DFT results

rhombohedral AgInS₂ (space group R-3m) (at 8 GPa) was studied in vdW-DF2, where its average volume per atom equals 20.2 Å^3/atom. As measured, AgInS2 (R-3m) at ambient pressure has a volume of 19.76 Å³/atom (diffraction).

Within SevenNet-0 (machine-learned potential), Sc3VCo4 (space group P4/mmm) is found to have a VRH shear modulus G of 45.59 GPa, a Young's modulus (Voigt–Reuss–Hill average) of 125.3 GPa, a c11 of 227.1 GPa, a c12 of 116.1 GPa, a c13 of 141.7 GPa and a c33 of 240.7 GPa.

Within r2SCAN meta-GGA, hexagonal Hf₃Pt₂NiAl₃ (space group P-62m) (+2.4% uniaxial strain along [0001], other dimensions held) is found to have a mean NN distance of 2.642 Å, a minimum first-shell distance around Hf of 2.804 Å and a distance from Hf to its farthest first-shell neighbor of 3.099 Å.

orthorhombic Si₂CGe (space group Cmm2) (+3% uniaxial strain along [001], other dimensions held) was studied in r2SCAN meta-GGA, where its mean NN distance equals 2.080 Å, its minimum first-shell distance around C equals 1.951 Å and its distance from C to its farthest first-shell neighbor equals 2.087 Å.

Within r2SCAN meta-GGA, Cd2MgSSe2 (space group P-3m1) is found to have a B_0 of 73 GPa.

Y3Cu2Au (space group P4/mmm) was studied in GGA-PBEsol, where its formation energy equals -0.44 eV per atom.

Within optB88-vdW, monoclinic Mo₅Ag₂ (space group C2/m) (remark: doubtful: it includes the strain energy of another functional's geometry) is found to have a formation energy of 0.45 eV per atom.

monoclinic In₂Ga₂ZnCuO₈ (space group Pm) (+1% uniaxial strain along [010]) was studied in r2SCAN meta-GGA, where its net magnetic moment μ equals 0.07 μ_B/atom.

Within PET-OMAD-S (machine-learned potential), tetragonal HfTa₄W₅ (space group P4/mmm) is found to have a VRH shear modulus G of 53.38 GPa, a Young's modulus (Voigt–Reuss–Hill average) of 147.8 GPa, a c11 of 280.6 GPa, a c12 of 182.7 GPa, a c13 of 176.4 GPa and a c33 of 279.9 GPa.

Within GGA-PBEsol, trigonal MgCdHg₂Se₄ (space group P3m1) is found to have an average volume per atom of 28.1 Å^3/atom.

Within MACE-MPA-0 (machine-learned potential), tetragonal ZrAgSn (space group I4/mmm) is found to have an average volume per atom of 21.6 Å^3/atom.

trigonal HgMg₇S₆Se₂ (space group P3m1) was studied in HSE06 hybrid DFT, where its computed minimum direct band gap equals 2.393 eV and its harmonic mean of the directional hole effective masses equals 0.543 m_0.

monoclinic NbVO₅ (space group Cc) (+1% uniaxial strain along [010]) was studied in GGA-PBEsol (remark: doubtful), where its m_e* equals 1.70 m_0.

Within rev-vdW-DF2, stibnite (Sb₂S₃) (+2.25% shear strain between [001] and [010]) is found to have a m_e* of 0.43 m_0.

orthorhombic Sr₂Ni₄GeP₃ (space group Amm2) was studied in GGA-PBEsol (remark: doubtful: it relaxed to a cell whose proportions differ from the given one's by over 8%), where its computed band gap equals 0.00 eV.

B1 GaN (+0.75% biaxial strain in the (110) plane) was studied in PET-OMat-S (machine-learned potential), where its strain energy E_s equals 1.587 meV per atom and its avg. in-plane stress (+ = tension) equals 3.477 GPa.